[DFT-PBEsol] RuMnP2 in P2_1/m, biaxial ε_∥ = -3%, (100) plane: a-axis length = 5.576 Å, lattice constant b = 2.865 Å, lattice parameter c = 5.848 Å, density = 7.749 g/cm³, average nearest-neighbor distance ⟨d_NN⟩ = 2.271 Å, minimum first-shell distance around Mn = 2.247 Å
[DFT-PBE] GaNaK2P2 in Ibam: a-axis length = 6.648 Å, lattice constant b = 14.63 Å, lattice parameter c = 6.435 Å, density = 2.471 g/cm³, average nearest-neighbor distance ⟨d_NN⟩ = 2.804 Å, minimum first-shell distance around P = 2.481 Å; vs experiment: a = 6.613, b = 14.49, c = 6.401 Å (diffraction, on the paper's own axes), density = 2.521 g/cm³ (orthorhombic, X-ray density)
[DFT-PBE] Mo3Ta3N4 in P4mm: a-axis length = 3.045 Å, lattice parameter c = 12.66 Å, density = 12.54 g/cm³, average nearest-neighbor distance ⟨d_NN⟩ = 2.179 Å, minimum first-shell distance around Ta = 2.179 Å, maximum first-shell bond length around tantalum = 2.284 Å
[DFT-PBE] beta1-Ni3Si: a-axis length = 3.506 Å, density = 7.865 g/cm³, average nearest-neighbor distance ⟨d_NN⟩ = 2.479 Å; vs experiment: a = 3.506 Å, density = 7.91 g/cm³ (X-ray)
[PBE+U] VCr2GaO6 in C2: a-axis length = 9.688 Å, lattice constant b = 5.088 Å, lattice parameter c = 8.824 Å, angle between the a and c axes of the conventional cell = 107.9 °
[DFT (LDA)] GaIn3Te4 in I422, biaxial ε_∥ = +1.5%, (001) plane: a-axis length = 8.208 Å, lattice parameter c = 6.880 Å, density = 6.624 g/cm³, average nearest-neighbor distance ⟨d_NN⟩ = 2.966 Å, minimum first-shell distance around Te = 2.807 Å, maximum first-shell bond length around tellurium = 2.807 Å
[DFT-PBE] AgCuS2 in P21/c: a-axis length = 5.599 Å, lattice parameter c = 6.089 Å, density = 4.959 g/cm³, average nearest-neighbor distance ⟨d_NN⟩ = 2.319 Å, angle between the a and c axes of the conventional cell = 102.1 °, minimum first-shell distance around S = 2.273 Å
[DFT-PBEsol] Ni3CoO4 in P2/m, +0.75% uniaxial deformation along [100]: a-axis length = 5.118 Å, lattice constant b = 2.869 Å, lattice parameter c = 5.084 Å, density = 7.039 g/cm³, average nearest-neighbor distance ⟨d_NN⟩ = 2.059 Å, minimum first-shell distance around O = 2.058 Å
[DFT-PBEsol] SnHfSr2O6 in P4/mmm, under an applied pressure of 6 GPa: a-axis length = 5.694 Å, lattice parameter c = 4.049 Å, density = 7.192 g/cm³, average nearest-neighbor distance ⟨d_NN⟩ = 2.181 Å, mean distance between the tin site and the 6 closest atoms = 2.014 Å
[DFT-PBEsol] Bi2PrO4I in P4/mmm: a-axis length = 3.960 Å, lattice parameter c = 9.444 Å, density = 8.406 g/cm³, average nearest-neighbor distance ⟨d_NN⟩ = 2.444 Å, minimum first-shell distance around Bi = 2.257 Å, maximum first-shell bond length around bismuth = 2.257 Å; vs experiment: a = 3.969, c = 9.619 Å (diffraction)
[DFT-PBE] TaO2F in P4_2/mmc, under an applied pressure of 4.5 GPa: a-axis length = 3.943 Å, lattice parameter c = 7.717 Å, density = 6.419 g/cm³, average nearest-neighbor distance ⟨d_NN⟩ = 1.950 Å
[DFT-PBEsol] Ge5Si9 in R3m: a-axis length = 3.896 Å, lattice parameter c = 66.74 Å, density = 3.497 g/cm³, average nearest-neighbor distance ⟨d_NN⟩ = 2.376 Å, minimum first-shell distance around Ge = 2.388 Å, maximum first-shell bond length around germanium = 2.411 Å
[DFT-r2SCAN] Zr2AlC MAX phase in P63/mmc: a-axis length = 3.319 Å, lattice parameter c = 14.59 Å, density = 5.285 g/cm³, average nearest-neighbor distance ⟨d_NN⟩ = 2.486 Å, minimum first-shell distance around Zr = 2.296 Å, maximum first-shell bond length around zirconium = 2.296 Å; vs experiment: a = 3.323, c = 14.57 Å (powder XRD), density = 5.3 g/cm³ (theoretical density from lattice parameters)
[DFT-PBE] Co2SbAsS2 in P2_1, biaxial ε_∥ = -0.8%, (001) plane: a-axis length = 5.670 Å, lattice constant b = 5.674 Å, lattice parameter c = 5.743 Å, density = 6.806 g/cm³, average nearest-neighbor distance ⟨d_NN⟩ = 2.324 Å, minimum first-shell distance around As = 2.380 Å
[r²SCAN+D3(BJ)] W3NbS8 in Pmm2, biaxial ε_∥ = +3.6%, (010) plane: a-axis length = 3.326 Å, lattice constant b = 12.12 Å, lattice parameter c = 5.767 Å, density = 6.434 g/cm³, average nearest-neighbor distance ⟨d_NN⟩ = 2.436 Å, minimum first-shell distance around S = 2.417 Å
[DFT-PBEsol] delafossite ScCuO2 in R-3m: a-axis length = 3.207 Å, lattice parameter c = 16.98 Å, density = 4.627 g/cm³, average nearest-neighbor distance ⟨d_NN⟩ = 1.890 Å, minimum first-shell distance around Cu = 1.817 Å, maximum first-shell bond length around copper = 1.817 Å; vs experiment: a = 3.216, c = 17.089 Å (diffraction)
[DFT-PBE] Co4Cr7VAs12 in Pm: a-axis length = 5.533 Å, lattice constant b = 3.485 Å, lattice parameter c = 18.36 Å, angle between the a and c axes of the conventional cell = 90.30 °
[DFT-PBE] Sn5SiGe6 in P31m: a-axis length = 7.461 Å, lattice parameter c = 7.075 Å, density = 5.147 g/cm³, average nearest-neighbor distance ⟨d_NN⟩ = 2.576 Å, minimum first-shell distance around Sn = 2.657 Å, maximum first-shell bond length around tin = 2.716 Å
[DFT-PBEsol] hexagonal diamond (C), under an applied pressure of 2 GPa: a-axis length = 2.497 Å, lattice parameter c = 4.158 Å, density = 3.553 g/cm³, average nearest-neighbor distance ⟨d_NN⟩ = 1.534 Å, minimum first-shell distance around C = 1.534 Å, maximum first-shell bond length around carbon = 1.556 Å; vs experiment: C (P63/mmc) at ambient pressure: a = 2.518, c = 4.178 Å (polycrystal, XRD); C (phase not stated) at ambient pressure: density = 2266 kg/m³
[DFT-r2SCAN] Mo2W in P-3m1: a-axis length = 4.471 Å, lattice parameter c = 2.737 Å, density = 13.16 g/cm³, average nearest-neighbor distance ⟨d_NN⟩ = 2.735 Å, minimum first-shell distance around Mo = 2.734 Å, maximum first-shell bond length around molybdenum = 2.740 Å
[DFT-PBE] Y3Mn4Si4 in Immm: a-axis length = 4.071 Å, lattice constant b = 6.789 Å, lattice parameter c = 13.55 Å
[DFT-PBE] CdPbTe2 in C2/m, biaxial ε_∥ = -1.5%, (001) plane: a-axis length = 14.59 Å, lattice constant b = 4.418 Å, lattice parameter c = 7.852 Å, density = 7.659 g/cm³, average nearest-neighbor distance ⟨d_NN⟩ = 3.090 Å, minimum first-shell distance around Cd = 3.028 Å
[DFT-PBE] A-type Y2O3 in P-3m1, +0.5% biaxial strain in the (0001) plane: a-axis length = 3.686 Å, lattice parameter c = 5.865 Å, density = 5.432 g/cm³, average nearest-neighbor distance ⟨d_NN⟩ = 2.287 Å, minimum first-shell distance around Y = 2.212 Å, maximum first-shell bond length around yttrium = 2.585 Å; vs experiment: unstrained Y2O3 (cubic, Mn2O3 type, Ia-3): density = 5.01 g/cm³ (X-ray cell dimensions)
[DFT-PBEsol] Zr4Ge3Sn in P3m1: a-axis length = 3.569 Å, lattice parameter c = 15.47 Å, density = 6.827 g/cm³, average nearest-neighbor distance ⟨d_NN⟩ = 2.692 Å, minimum first-shell distance around Zr = 2.717 Å, maximum first-shell bond length around zirconium = 3.569 Å
[DFT-PBE] Al6SiGe in P-6m2: a-axis length = 5.687 Å, lattice parameter c = 4.771 Å, density = 3.263 g/cm³, average nearest-neighbor distance ⟨d_NN⟩ = 2.828 Å, minimum first-shell distance around Ge = 2.844 Å, maximum first-shell bond length around germanium = 2.902 Å
[DFT-r2SCAN] TiMo7 in C2/m, -1% uniaxial strain along [001]: a-axis length = 5.470 Å, lattice constant b = 8.961 Å, lattice parameter c = 5.391 Å, density = 9.573 g/cm³, average nearest-neighbor distance ⟨d_NN⟩ = 2.687 Å, minimum first-shell distance around Mo = 2.679 Å
[DFT-r2SCAN] NiMgKO6I in P312: a-axis length = 5.184 Å, lattice parameter c = 6.460 Å, density = 3.811 g/cm³, average nearest-neighbor distance ⟨d_NN⟩ = 2.024 Å, minimum first-shell distance around O = 1.893 Å, maximum first-shell bond length around oxygen = 2.077 Å
[DFT-r2SCAN] Al3Ni2Pt in Fmm2, +2.4% uniaxial deformation along [100]: a-axis length = 4.852 Å, lattice constant b = 8.227 Å, lattice parameter c = 8.117 Å, density = 8.065 g/cm³, average nearest-neighbor distance ⟨d_NN⟩ = 2.434 Å, minimum first-shell distance around Al = 2.424 Å
[DFT-PBEsol] WMoS4, 2D sheet: a-axis length = 3.144 Å, lattice constant b = 5.445 Å, average nearest-neighbor distance ⟨d_NN⟩ = 2.394 Å, thickness t measured between outermost atomic centres = 3.127 Å, minimum first-shell distance around S = 2.392 Å, maximum first-shell bond length around sulfur = 2.399 Å
[DFT-PBEsol] BiNbLi2O6 in R-3: a-axis length = 5.209 Å, lattice parameter c = 14.33 Å, density = 6.092 g/cm³, average nearest-neighbor distance ⟨d_NN⟩ = 1.967 Å
[DFT-PBE] WSnO5 in Pmn2_1, biaxial ε_∥ = -3%, (001) plane: a-axis length = 3.702 Å, lattice constant b = 3.776 Å, lattice parameter c = 14.19 Å, density = 6.403 g/cm³, average nearest-neighbor distance ⟨d_NN⟩ = 1.886 Å, minimum first-shell distance around O = 1.774 Å
[DFT-PBE] CuPt-ordered GaInAs2 in R3m, biaxial ε_∥ = +2.4%, (0001) plane: a-axis length = 4.324 Å, lattice parameter c = 20.50 Å, density = 5.019 g/cm³, average nearest-neighbor distance ⟨d_NN⟩ = 2.561 Å, minimum first-shell distance around As = 2.489 Å, maximum first-shell bond length around arsenic = 2.680 Å